pyrite FeS2 (Pa-3): calculated and measured properties

Bulk modulus. Experiment gives 139.5 GPa (pyrite, 298 K), 143 GPa (pyrite, from single-crystal elastic constants), 141.2 GPa (X-ray diffraction in diamond-anvil cells) and 147.9 GPa (pyrite, single crystal, 298 K, derived from single-crystal elastic constants). Calculations give 150 GPa with HSE06+D3, 132 GPa with PBE0, 157 GPa with PBE, 162 GPa with r2SCAN+D3, 155.6 GPa with PET-MAD-S 1.6 (machine-learned potential), 197 GPa with LDA, 155 GPa with r2SCAN, 182.7 GPa with PBEsol, 147 GPa with revPBE, 183 GPa with AM05, 143 GPa with RPBE, 153 GPa with optB88-vdW, 132 GPa with HSE06 and 113 GPa with vdW-DF2.

Shear modulus. In the lab it is 125.8 GPa (pyrite). Calculations give 151 GPa with r2SCAN+D3, 149 GPa with r2SCAN+D4, 139 GPa with HSE06, 142 GPa with vdW-DF3-opt2, 132 GPa with optB88-vdW, 151.8 GPa with PBEsol, 154 GPa with revPBE+D3, 100 GPa with vdW-DF2, 136 GPa with PBE, 140 GPa with PBE0, 119 GPa with B3LYP, 149 GPa with r2SCAN+rVV10, 162 GPa with LDA and 145 GPa with r2SCANh.

Debye temperature. In the lab it is 645 K (calorimetric, from T^3 region of heat capacity), 630 K (representative value), 637 K (calorimetric, from liquid-helium-range heat capacity) and 620 K (calorimetric). Calculations give 658 K with BLYP, 727 K with HSE06, 743 K with PBE+D3, 702 K with revPBE, 747 K with r2SCAN+rVV10, 717 K with r2SCAN0, 738 K with r2SCAN, 728 K with optB86b-vdW, 733 K with OFR2, 773 K with LDA, 727 K with PBE0, 717 K with PBE, 759 K with HSE06+D3 and 756.1 K with PBEsol.